{"compound": "C4H9NO2Se", "space_group": "P-1, #2", "system": "under 6 GPa pressure", "method": "r2SCAN+D3(BJ)", "a [Å]": 4.902, "length of lattice vector b [Å]": 5.315, "lattice parameter c [Å]": 10.73, "volumetric mass density [g cm⁻³]": 2.424, "average nearest-neighbor distance [Å]": 1.150, "shortest C–X distance (X in the first shell) [Å]": 1.080}
{"compound": "D1a WNi4", "system": "+1.2% [110] uniaxial strain", "method": "r2SCAN", "DOS within ~0.2 eV of E_F [states/eV per atom]": 0.858, "strain energy [meV atom⁻¹]": 1.073, "σ_uniaxial (tensile > 0) [GPa]": 2.762}
{"compound": "C3Si7", "space_group": "Cm, #8", "system": "(001) in-plane biaxial strain of +2.4%", "method": "PET-OMat-S (machine-learned potential)", "strain energy [meV atom⁻¹]": 12.13, "mean biaxial stress (tension positive) [GPa]": 5.888}
{"compound": "stannic oxide (SnO2)", "space_group": "Ama2, #40", "method": "HSE06", "computed E_g^dir [eV]": 3.970, "median optical transition energy E_med [eV]": 9.902, "measured": "SnO2 (rutile, P42/mnm): band gap = 3.7 eV"}
{"compound": "Cr8InGa", "space_group": "P4/m, #83", "method": "PBEsol+DMFT", "largest screened d-shell local moment in the paramagnetic phase [Bohr magnetons]": 0.239, "largest instantaneous d-shell magnetic moment [Bohr magnetons]": 2.013, "m*/m_band": 1.340}
{"compound": "BaSrAl4S8", "space_group": "C222, #21", "system": "(100) in-plane biaxial strain of +2%", "method": "PBEsol", "average volume per atom [Å³ per atom]": 24.8}
{"compound": "BeHgZn2Se4", "space_group": "R3m, #160", "system": "+1% [0001] uniaxial strain", "method": "PBEsol", "strain energy [meV atom⁻¹]": 0.677, "σ_uniaxial (tensile > 0) [GPa]": 1.022}
{"compound": "C7H10N2O2", "space_group": "P-1", "system": "at 2 GPa", "method": "r2SCAN+D3(BJ)", "maximum distance from C to its first-shell neighbors [Å]": 1.531}
{"compound": "C6H18BGaO", "space_group": "P21/c", "method": "rVV10", "average volume per atom [Å³ per atom]": 8.4, "measured": "volume = 9.26 Å³/atom (190 K, diffraction)"}
{"compound": "TaTi3P4", "space_group": "C2, #5", "method": "SCAN", "DOS within ~0.2 eV of E_F [states/eV per atom]": 0.874}
{"compound": "Bi2Ge2O7", "space_group": "C2/m, #12", "method": "HSE06", "computed band gap [eV]": 3.17}
{"compound": "Sn3SeTe2", "space_group": "P-3m1, #164", "system": "ordered P3m1 structure with 17% unlike-atom pairs", "method": "PBEsol", "relative energy vs. the P-3m1 ordering with 33% heteroatomic pairs [meV atom⁻¹]": 1.036}